Simulation summary

Within r²SCAN on r²SCAN+rVV10 geometries, a Si atom (in ClSi; bonded to Cl, and to 3 Ru of the surface) of reacted Si2Cl6 (split into ClSi (on Ru), 3 × Cl (on Ru) and Cl2Si (on Ru)) on adsorbate-free Ru(0001) (θ = 0.99 nm⁻²) (remark: other products may be lower) is found to have a ground-state partial charge on Si from Bader analysis of 1.31 e, a net Bader charge of the core-ionized silicon atom, core-hole charge included of 0.43 e and a number of electrons gained by the adsorbate on core-hole formation from Bader analysis, which overestimates the charge transfer of 1.62.

the reaction of Zn(C<sub>2</sub>H<sub>5</sub>)<sub>2</sub> with SiH<sub>4</sub> to form Zn(C<sub>2</sub>H<sub>5</sub>)(SiH<sub>3</sub>) and C<sub>2</sub>H<sub>6</sub> in the gas phase was studied in ωB97M-V//ωB97X-D3(BJ) (remark: not checked against measurements), where its 298 K activation enthalpy for the singlet channel measured from the separated-reactant asymptote equals 172.5 kJ mol⁻¹.

Tetrakis(dimethylamido)hafnium adsorbed on a full inhibitor layer of thiophene (bound by thiophene → C4H4S*; 2.7 per nm²), less one molecule per cell, on clean tungsten (110) surface (lateral cell area: 1.48 nm²) was studied in transition-state theory on rev-vdW-DF2//r²SCAN+rVV10 (remark: not checked against measurements; with estimated vibrations), where its activation energy for molecular desorption from the Arrhenius equation at 250 °C equals 0.83 eV, its base-10 logarithm of the rate constant for desorption of the intact molecule in s⁻¹ at 150 °C equals 9.2, its base-10 logarithm of the rate constant for desorption of the intact molecule in s⁻¹ at 250 °C equals 11.1 and its base-10 logarithm of the rate constant for desorption of the intact molecule in s⁻¹ at 350 °C equals 12.4.

the gas-phase dissociation Ti(NH2)2(NMe2)⁺ → Ti(NH2)(NMe2)⁺ + NH2 was studied in ωB97M-V//ωB97X-D3(BJ) (remark: not checked against measurements), where its dissociation energy (T = 0 K) equals 3.92 eV.

Within a collision-limit estimate on ωB97M-V//PBE0-D3(BJ), the gas-phase reaction RhCl(CO)2 → RhCl(CO) + CO (remark: not checked against measurements; unsure, as CCSD(T) disagrees; spin-orbit coupling is treated only roughly) is found to have an upper-limit estimate of log10(k<sub>∞</sub> / s⁻¹) at T = 200 °C of -1.1, an upper-limit estimate of log10(k<sub>∞</sub> / s⁻¹) at T = 300 °C of 2.1 and an upper-limit estimate of log10(k<sub>∞</sub> / s⁻¹) at T = 400 °C of 4.4.

A surface Ga atom (bonded to 3 N, and to O of the adsorbate; level with the adsorbate-free surface's top heavy atom) beside intact adsorbed EtOH on clean GaN(10-10) slab (θ = 1.01 nm⁻²) was studied in r²SCAN ΔSCF on r²SCAN+rVV10 geometries (remark: its lab check passed, but had no case like this; its calibration, in a metal, may not carry over; at best metastable, as a reacted form is lower), where its Ga 2p3/2 XPS binding energy referred to the vacuum level of the surface before adsorption and calibrated to a single measured peak equals 1121.85 eV.

The reaction RuCpEt(CO)2 → Ru(C5H5)(CO)2* + Et* (RuCpEt(CO)2 = dicarbonyl(cyclopentadienyl)(ethyl)ruthenium) on clean copper (111) surface (10 Pa gas pressure, 0.88 nm² cell) was studied in transition-state theory on rev-vdW-DF2//r²SCAN+rVV10 (remark: this method missed its lab check on sticking probabilities; a lower path may exist; the saddle may be that of another motion; with estimated vibrations), where its log10 of the net rate per site in s⁻¹ at 150 °C, ignoring competing reactions equals -6.2, its log10 of the net rate per site in s⁻¹ at 250 °C, ignoring competing reactions equals -5.4, its log10 of the net rate per site in s⁻¹ at 350 °C, ignoring competing reactions equals -5.4 and its log10 of the net rate per site in s⁻¹ at 450 °C, ignoring competing reactions equals -6.4.

Within scalar-relativistic r²SCAN, the O–As pair (neutral atoms, isolated) (for the lowest-energy unrestricted determinant found) is found to have a net number of unpaired electrons at 1 Å of 1, a net number of unpaired electrons at 1.1 Å of 1, a net number of unpaired electrons at 1.2 Å of 1, a net number of unpaired electrons at 1.3 Å of 1 and a net number of unpaired electrons at 1.4 Å of 1.

Within rev-vdW-DF2//r²SCAN+rVV10, AlCl₃ on hydroxyl-covered α-Al₂O₃ (11̄02) with μ1-OH and bridging OH densities of 4.1 and 4.1 nm⁻², respectively (adsorbed as the whole molecule, 0.82 per square nanometre) (remark: not checked against measurements; partly dissociated, with a bond stretched by over 18%; counts from the monomer, though the vapour can be largely dimers; a bond of the surface opens) is found to have a ΔE<sub>ads</sub> (negative means binding) of -2.99 eV.

W on Zn's site in ZnTe (F-43m) was studied in G₀W₀@r²SCAN + r²SCAN+rVV10 relaxation energies (remark: spin-orbit coupling matters here, and is left out; less sure for a partly filled d or f shell; a charge may not be stable; not converged with the cell's size; not checked against measurements), where its (1-/2-) charge transition level above the VBM equals 2.51 eV.

Within B2GP-PLYP-D3(BJ)//ωB97X-D3(BJ), the gas-phase dissociative electron attachment e⁻ + GeMe(vinyl) → Ge(vinyl) + CH3⁻ (remark: not checked against measurements) is found to have a thermochemical reaction threshold ΔE(0 K) of 2.78 eV.

SiCl<sub>4</sub> adsorbate on the clean (111) surface of nickel (molecularly adsorbed at 1.20 per nm²) was studied in rev-vdW-DF2 (remark: the same calculation in r2SCAN+rVV10 missed its lab check; at best metastable, as a reacted form is lower in r2SCAN+rVV10), where its ΔE<sub>ads</sub> (negative means binding) equals -0.44 eV.

Within r²SCAN ΔSCF, an In atom (with a share of the trapped electrons; neighbours O at 2.10, 2.11 and 2.16 Å; nearest metal Zn at 2.65 Å; 2.86 Å from the defect) at interstitial H (charge -1; as a hydroxyl; nearest metals In at 2.6 Å, In at 2.8 Å, Zn at 2.8 Å, In at 2.9 Å and Zn at 3.0 Å) in a-InGaZnO (In:Ga:Zn = 4:2:3) (remark: not checked against measurements; a learned potential made the glass; it may ionize in a larger cell; metals trap two of the electrons, and in HSE06 such forms are almost never as stable as charge +1; without the cell's charged background, about 0.2 eV higher per unit of positive charge) is found to have an indium 3d core-level binding energy minus its mean value in the film without defects of -0.83 eV.

Within RPBE//rev-vdW-DF2, the reaction 3 Al3Ti(s) + Al(CH3)3(g) → 3 TiC(s) + 10 Al(s) + 9/2 H2(g) (remark: this method missed its lab check, putting depositions too far uphill) is found to have a ZPE-uncorrected reaction energy (electronic energies only) of 1.63 eV, a Gibbs free energy change at 200 °C for gaseous reactants and products each at 1 bar of -0.88 eV, a Gibbs free energy change at 300 °C for gaseous reactants and products each at 1 bar of -1.23 eV and a Gibbs free energy change at 400 °C for gaseous reactants and products each at 1 bar of -1.58 eV.

Within PBE0-D3(BJ)/SMD//B3LYP-D4 with 12 explicit outer waters, the aqueous equilibrium [MoO4]²⁻ + H3PO4 ⇌ [MoO2(PO4)(OH)(H2O)]²⁻ (ligand, in any protonation state: phosphate) (remark: not checked against measurements, and ωB97M-V/SMD's mean absolute error on binding constants is 1.8 log units) is found to have a log_10 K (25 °C) of -3.5.

Within LDA on r²SCAN+rVV10 geometries, a free-standing (100) film of 6 cation layers cut from polar orthorhombic (Pca21) HfO2 (polar axis c, with 1 HF taken up on each face per 25 Å² cell) (remark: not checked against measurements) is found to have a surface energy (mean of both faces, relative to the crystal and free HF at 0 K) of 0.10 J m-2, a relative energy (references: bulk monoclinic P21/c and free HF, 0 K) of 73.9 meV per cation, a polymorph energy of the bulk from which the slab was cut, measured from the monoclinic (P21/c) bulk of 48.6 meV per cation and a reaction energy per HF taken up by the bare film (negative if exothermic) of -2.863 eV.

Within r2SCAN meta-GGA, a carbon-for-phosphorus substitution (C<sub>P</sub>) in InP (q = -1, point group T<sub>d</sub>) is found to have an average C–In bond length (4 bonds of the defect C, 64-site supercell, single k-point) of 2.231 Å and a total magnetic moment (spin contribution) of 0 Bohr magnetons.

A C atom (bonded to 3 H and C; one of 3 alike) of intact adsorbed tBuNH2 on clean RuAl(110) slab (θ = 1.00 nm⁻²) was studied in PBEsol ΔSCF on r²SCAN+rVV10 geometries (remark: its lab check passed, but had no case like this), where its Fermi-referenced C 1s XPS binding energy calibrated to a single measured peak equals 284.70 eV.

Experiment gives MoNiP8 (P-31c) a = 6.222, c = 8.73 Å (diffraction). Within r2SCAN meta-GGA, MoNiP<sub>8</sub> (#163) is found to have a lattice parameter a of 6.239 Å and a cell length c of 8.754 Å.

Within r²SCAN + defect scattering theory, a platinum interstitial (Pt<sub>i</sub>) in CoSi<sub>2</sub> (#225) (remark: not checked against measurements) is found to have a residual resistivity per atomic percent in the dilute limit of 6.80 μΩ cm per at.%.

gaseous HfI(NMe2)⁺ (doublet, cation of: (dimethylamido)iodohafnium) was studied in ωB97X-D3(BJ), where its ZPE equals 2.271 eV.

Within rev-vdW-DF2, the reaction Al(N(CH3)2)2(Me-amd)* → Al(N(CH3)2)2* + Me-amd* on Al-terminated θ-CuAl2(001) (Me-amd: N,N'-dimethylacetamidinate) (remark: this method puts whole depositions too far uphill) is found to have a reaction energy at infinite separation of the adsorbed species of -0.27 eV.

lone zinc atom on a free-standing one-layer 1T-ZrS<sub>2</sub> membrane with two S vacancies, one in each face and as near each other as possible was studied in r²SCAN+rVV10 (remark: not checked against measurements; the empty opening is metastable), where its E<sub>b</sub> for penetration through the sheet, from the landing site equals 0.90 eV.

substitutional C on the Si site near the SiO<sub>2</sub>/4H-SiC(1-100) interface (1.1 Å into the 4H-SiC from interface 1, at a site bonded to 3 C + 1 O) was studied in r2SCAN meta-GGA (remark: one site in one model; the same calculation in HSE06 missed its lab check), where its U_eff = E(q+1) + E(q−1) − 2E(q) at q = 0 equals 3.38 eV and its U_eff = E(q+1) + E(q−1) − 2E(q) at q = -1 equals -0.01 eV.

An O atom (bonded to 2 Ga and 1 Zn at 1.89 to 2.03 Å) in amorphous In-Ga-Zn oxide (In:Ga:Zn = 1:1:2) (defect-free, quenched sample 5) was studied in HSE06 on r²SCAN geometries (remark: such values missed their lab check; a learned potential made the glass), where its ¹⁷O quadrupole coupling constant (C_Q) equals 5.00 MHz.

Within RPBE//r²SCAN+rVV10, the reaction aniline → NHPh* + H* (by N-H scission) on clean molybdenum (110) surface (lateral cell area: 1.12 nm²) (remark: not checked against measurements) is found to have a reaction energy from the separated reactants to the adsorbed products, with the surface annealed of -1.50 eV.

gaseous LiMe (name: methyllithium) was studied in r²SCAN-D4//ωB97X-D3(BJ) (remark: not checked against measurements; more diffuse functions might bind the anion more), where its EA_ad equals 0.38 eV and its anion VDE equals 0.36 eV.

Within ωB97M-V//ωB97X-D3(BJ), gaseous YF3 (name: yttrium trifluoride) is found to have an adiabatic IP of 12.32 eV.

Within r²SCAN+rVV10, atomic Cl adsorbed on bare 4H-SiC(11-20) (coverage 0.93 per nm²) is found to have a surface deformation energy of 0.84 eV, an interaction energy of the strained adsorbate and surface in the distortion/interaction analysis of -4.43 eV, a nonlocal dispersion contribution to the adsorption energy of -0.13 eV, a ΔZPE_ads of 0.04 eV and a highest-frequency harmonic mode of the adsorbate of 580 cm⁻¹.

Ir adatom on a free-standing GaS monolayer containing a single top-layer S vacancy was studied in rev-vdW-DF2 on r²SCAN+rVV10 geometries (remark: not checked against measurements; the highest hop lies on one face, not in the crossing), where its barrier to cross the sheet from its most stable binding site equals 5.46 eV.

Within a collision-limit estimate on r²SCAN-D4//PBE0-D3(BJ), the gas-phase reaction MoCl2(NH2)3 → MoCl(NH2)3 + Cl (remark: not checked against measurements; a ground state's spin is unsure) is found to have an upper-limit estimate of log10(k<sub>∞</sub> / s⁻¹) at T = 200 °C of -20.2, an upper-limit estimate of log10(k<sub>∞</sub> / s⁻¹) at T = 300 °C of -13.5 and an upper-limit estimate of log10(k<sub>∞</sub> / s⁻¹) at T = 400 °C of -8.8.

individual Pd atom on a free-standing 1H-MoSe<sub>2</sub> membrane with a hole of one Mo atom and the six Se atoms bonded to it (transition-state structure for through-plane migration across the sheet) was studied in r²SCAN+rVV10, where its distance from the sheet's mid-plane equals 0.09 Å, its Pd Bader charge equals -0.45 e, its Hirshfeld moment on Pd equals 0.12 Bohr magnetons, its total spin moment M<sub>tot</sub> equals 0 Bohr magnetons, its minimum Pd–Mo separation equals 2.59 Å and its deformation energy, E<sub>def</sub>, of the 2D sheet equals 1.01 eV.